Computed values

Hf$_{2}$TiSi$_{2}$ in C2/m, No. 12 by PET-OMat-S (machine-learned potential) → frequency of the lowest Γ-point optical mode (negative values denote imaginary frequencies) 78.34 cm^-1
Ti$_{6}$N$_{6}$TeS$_{2}$ in P$\bar{3}$1m, No. 162 by HSE06 → ΔE$_{f}$ -1.4 eV atom⁻¹
ordered Mg$_{1.5}$Zn$_{0.5}$PbS$_{2}$Se in P1, No. 1, +1.5% biaxial strain in the (001) plane by PET-OMat-S (machine-learned potential) → atomic volume 27 Å³/atom
BaZn$_{2}$As$_{2}$ in P$\bar{3}$m1, No. 164, -1% biaxial strain in the (0001) plane by PBEsol → strong-absorption edge at α = 10 × 10⁴ cm⁻¹ 1.285 eV, reflectance R at λ = 589 nm 40.77 %, refractive index at 589 nm 3.815, k at 589 nm 1.606, refractive index at 193 nm 0.977, k at 193 nm 2.219
ordered Mg$_{0.4}$Cd$_{0.2}$Zn$_{0.4}$S in I$\bar{4}$m2, No. 119 by PBEsol → cell parameter a 3.928 Å, unit-cell parameter c 28.00 Å, D$_{calc}$ 3.476 g/cc, mean nearest-neighbour (NN) spacing 2.395 Å
ruthenium tetraoxide (RuO$_{4}$) in C2/c, No. 15, +1.5% uniaxial strain along [100] by HSE06+D3(BJ) → calculated minimum vertical band gap 3.577 eV, median optical transition energy 6.334 eV
ZrPdAuIn in F$\bar{4}$3m, No. 216 by PBEsol+DMFT → largest persistent d-electron local moment in the paramagnet 0.000 μB, largest instantaneous d-shell moment m$_{inst}$ 0.715 μB, m*/m$_{band}$ 1.006
CoAl$_{3}$ in P6$_{3}$/mmc, No. 194 by r2SCAN → atomic volume 14 Å³/atom
BaSiV$_{2}$O$_{8}$ in P$\bar{3}$m1, No. 164 by PBEsol → atomic volume 14 Å³/atom
MgIn$_{2}$SnO$_{6}$ in P$\bar{3}$m1, No. 164 by MS2 → hole eff. mass (directional harmonic avg.) 0.703 mₑ
Rb2CuCrI6 in P-3m1 by r2SCAN → ΔE$_{f}$ -1.1 eV atom⁻¹
LuPt2Al in Fm-3m by PBEsol → near-Fermi-level density of states (DOS, window half-width ≈ 0.2 eV) 0.425 states/eV per atom, mean Fermi speed 8.171 10⁵ m/s
ordered Cd$_{0.4}$Zn$_{0.6}$Se$_{0.6}$Te$_{0.4}$ in R3m, No. 160, at 2 GPa by optB88-vdW (remark: doubtful: the gap is so narrow that the bands may be crossed or inverted) → calculated minimum vertical band gap 0.049 eV
Fe2Pd12ZnHg in I4/mmm, spins ferromagnetic by r2SCAN → magnetization M 0.6 Bohr magnetons per atom
KNbS$_{3}$ in Amm2, No. 38, -3.6% uniaxial strain along [001], other dimensions held by PBEsol → uniaxial tensile stress (negative in compression) -2.462 GPa
SrNiPb3 in I4mm by PBEsol → ΔE$_{f}$ -0.3 eV atom⁻¹
AlBiS in C2/m, No. 12, on the lattice of InBiS by HSE06+D3(BJ) → calculated E$_{gap}$ 1.4 eV
Fe$_{2}$Ni in P$\bar{3}$m1, No. 164, -3% biaxial strain in the (11-20) plane by PET-OMat-S (machine-learned potential) → atomic volume 11 Å³/atom
Rb2KAg3Bi2 in R-3m by HSE06 (remark: doubtful: it includes the strain energy of another functional's geometry) → ΔE$_{f}$ -0.3 eV atom⁻¹
LiHfPtGa in F$\bar{4}$3m, No. 216 by MACE-MPA-0 (machine-learned potential) → atomic volume 15 Å³/atom
Ruddlesden–Popper SRO327 in I4/mmm, No. 139, +2% biaxial strain in the (110) plane by r2SCAN → atomic volume 13 Å³/atom; vs experiment: unstrained Sr3Ru2O7 (I4/mmm): volume 12.96 Å³/atom (diffraction)
HgZr$_{2}$Mo in P4/mmm, No. 123 by TM → near-Fermi-level density of states (DOS, window half-width ≈ 0.2 eV) 0.809 states/eV per atom, mean Fermi speed 3.732 10⁵ m/s
PbIn$_{2}$SnO$_{6}$ in R$\bar{3}$, No. 148, at 1.5 GPa by r2SCAN → average electron effective mass 0.30 mₑ
CaRhIn in Pnma, No. 62 by PBEsol → atomic volume 21 Å³/atom